DFT results

Formula  Space group  System  Theory  Remark  Result  observed
LiSr4B3N6  Im-3m  -  DFT (r2SCAN)  -  unit cell dimension a 7.445 angstrom; mass density 3.814 g/cm3; ⟨dNN⟩ 1.799 angstrom  a = 7.456 Å (cubic), density 3.797 g/cm³ (cubic, X-ray density)
TaIr  Pnma  -  DFT-PBEsol  -  room-temperature resistivity 51.2 μΩ cm  -
TiBiS2  P-6m2  +1.8% shear strain between [11-20] and [0001]  DFT (r2SCAN)  -  ⟨dNN⟩ 2.554 angstrom; shortest Bi–neighbor distance in the first coordination shell 2.826 angstrom; largest Bi–ligand distance in the first coordination shell 2.826 angstrom  -
KCaSb  P4/nmm  -  WC  -  calculated minimum vertical band gap 1.653 eV  -
VFeRhPt  Pmmm  -0.5% uniaxial strain along [001]  PET-OMat-S (machine-learned potential)  -  lowest Γ-point phonon frequency excluding acoustic modes (imaginary reported as negative) 97.10 1/cm  -
Mg2RhAl3  R-3m  -  SevenNet-l3i5 (machine-learned potential)  -  C44 43.49 GPa; VRH Poisson's ratio 0.325; polycrystalline longitudinal elastic wave velocity vl 6.096 km s⁻¹; polycrystalline transverse sound velocity 3.104 km s⁻¹; Debye characteristic temperature from elastic data 402.7 K  -
LaAuSO2  P2_1  -2.4% biaxial strain in the (001) plane  hybrid DFT (HSE06)  without LO-TO splitting  top zone-centre optical mode 625 1/cm  -
Fr2CuAgTiS4  C222  +2% uniaxial strain along [010], other dimensions held  hybrid DFT (HSE06)  -  calculated band gap Eg 2.49 eV  -
Mg2Zn3S4Te  R3m  -0.75% biaxial strain in the (0001) plane  SevenNet-0 (machine-learned potential)  -  energy relative to the unstrained structure 0.864 meV/atom; ⟨σ∥⟩ (tension positive) -0.801 GPa  -
Zr3AlC  Pm-3m  on the lattice of Ti3AlC  N12  without LO-TO splitting  top zone-centre optical mode 861 1/cm  -
tetragonal yttrium dicarbide  -  +1% uniaxial strain along [110]  CHGNet 0.3.0 (machine-learned potential)  -  cell volume per atom 14.2 Å³ per atom  unstrained YC2 (I4/mmm): volume 13.95 Å³/atom (diffraction)
Mg3CdTe4  P-43m  -  DFT-PBEsol  -  lowest Γ-point phonon frequency excluding acoustic modes (imaginary reported as negative) 39.31 1/cm; orientation-averaged phonon thermal conductivity at 300 K 5.714 W m⁻¹ K⁻¹; lattice thermal conductivity (κxx + κyy + κzz)/3 at 300 K with one isotope per element 5.824 W m⁻¹ K⁻¹  -
Rb2NaP  P63/mmc  +1.5% biaxial strain in the (0001) plane  hybrid DFT (HSE06)  -  calculated band gap Eg 0.80 eV  -
GaAl3P3Sb  Cm  -  r2SCAN-L  -  conduction-band effective mass 0.19 m_0  -
TaHfVN3  P-6  -  BEEF-vdW  -  formation enthalpy -1.04 eV atom⁻¹  -
Sc2Zr2Ag  I4/mmm  -  MACE-MPA-0 (machine-learned potential)  -  polycrystalline shear modulus in the Voigt-Reuss-Hill approximation 32.78 GPa; isotropic Young's modulus in the Voigt–Reuss–Hill (VRH) scheme 85.04 GPa; C11 121.7 GPa; C12 25.47 GPa; C13 59.63 GPa; C33 96.98 GPa  -
Pd5PtCu2  I4/mmm  -  EAM (force field)  -  polycrystalline transverse sound velocity 2.130 km s⁻¹; Debye characteristic temperature from elastic data 296.2 K  -
ZnSn4Se5  I4  -  PET-MAD-S 1.6 (machine-learned potential)  -  lowest Γ-point phonon frequency excluding acoustic modes (imaginary reported as negative) -31.79 1/cm  -
XA-type Fe2CoSi  -  -  BEEF-vdW  -  formation enthalpy -0.36 eV atom⁻¹  -
Tl2CaGeS4  I-42m  -  DFT (LDA)  -  cell volume per atom 23.5 Å³ per atom  -
cubic indium phosphide  F-43m  +5.4% shear strain between [001] and [110]  DFT (r2SCAN)  without LO-TO splitting  top zone-centre optical mode 301 1/cm  unstrained InP (zinc blende (B3), F-43m): highest zone-centre phonon 306.9 cm⁻¹ (confocal micro-Raman)
MgCd5Se2Te4  P3m1  -  DFT (r2SCAN)  -  cell volume per atom 32.8 Å³ per atom  -
Ti6SiSn2  P-62m  -  DFT-PBEsol  -  incompressibility 124 GPa  -
Pb3ZnSe4  P4/mmm  -  PET-OMat-S (machine-learned potential)  -  polycrystalline shear modulus in the Voigt-Reuss-Hill approximation 22.36 GPa; isotropic Young's modulus in the Voigt–Reuss–Hill (VRH) scheme 57.51 GPa; C11 74.09 GPa; C12 43.76 GPa; C13 14.84 GPa; C33 108.0 GPa  -
Ba4Zn2SbAsBi2  Cm  -  AM05  doubtful: it includes the strain energy of another functional's geometry  formation enthalpy -0.80 eV atom⁻¹  -
BeCu2SnSeS3  P1  at 10 GPa  hybrid DFT (HSE06)  -  calculated band gap Eg 1.96 eV  -
CsRbZnTe  F-43m  -  DFT-PBEsol  -  formation enthalpy -0.48 eV atom⁻¹  -
InAl3N2As2  P3m1  -1% biaxial strain in the (11-20) plane  DFT-PBEsol  -  cell volume per atom 17.3 Å³ per atom  -
orthorhombic tungsten trioxide  Pbcn  -0.5% uniaxial strain along [100]  DFT (r2SCAN)  doubtful: the cells may differ in a second way, such as a distortion that only some of them made, so their differences needn't come from the stated change  cell volume per atom 13.8 Å³ per atom  unstrained WO3 (P21/c): volume 13.22 Å³/atom (diffraction)
Ca2AgAuP2  C2/m  -  DFT-PBEsol  -  cell volume per atom 20.2 Å³ per atom  -
Ru3ZnGe2  P4/mmm  -  hybrid DFT (HSE06)  -  cell volume per atom 13.4 Å³ per atom  -
Pt8NiPd  P4/m  +1.6% biaxial strain in the (001) plane, other dimensions held  CHGNet 0.3.0 (machine-learned potential)  -  lowest Γ-point phonon frequency excluding acoustic modes (imaginary reported as negative) 47.70 1/cm  -